| compound | space group | case | theory | calculated VBM–CBM gap [eV] | measured |
|---|---|---|---|---|---|
| zinc-blende InAs | - | - | r²SCANh | 0.53 | band gap = 0.42 eV (zinc blende) |
| orthorhombic perovskite LaInO3 | - | on the r2SCAN structure | G₀W₀@HSE06 | 5.13 | - |
| orthorhombic CaSnO3 | - | - | PBE0 | 4.97 | band gap = 4.4 eV (orthorhombic perovskite) |
| HgIn2S4 | Fd-3m, cubic | - | HSE06, corrected for spin-orbit coupling | 1.45 | band gap = 2.0 eV (spinel) |
| Cd4P2I3 | Pbca, orthorhombic | - | HSE06, corrected for spin-orbit coupling | 2.23 | - |
| corundum-type Mg4Ta2O9 | - | on the r2SCAN structure | r²SCAN's gap plus its shift to 300 K, by r²SCAN's harmonic phonons, and in part a learned potential's expansion of a structure that it relaxed and DFT didn't | 4.03 | - |
| iseite (Mn2Mo3O8) | - | on the r2SCAN+U structure | B3LYP | 2.90 | - |
| NaInO2 | R-3m, rhombohedral | - | r²SCAN+D3 | 2.76 | band gap = 3.9 eV (powder) |
| B1 ScN | - | - | LDA | 0.00 | band gap = 0.9 eV |
| Ba2BiFeS5 | Pnma, orthorhombic | - | revPBE+D3 | 0.76 | band gap = 1.28 eV (orthorhombic Pnma, powder, UV-vis-NIR absorption) |
| fluorite-type SrCl2 | Fm-3m, cubic | - | r²SCAN0 | 7.66 | band gap = 7.5 eV |
| ZrGeTe4 | Cmc21, orthorhombic | - | rVV10 | 0.24 | band gap = 0.5 eV (photoresponse onset) |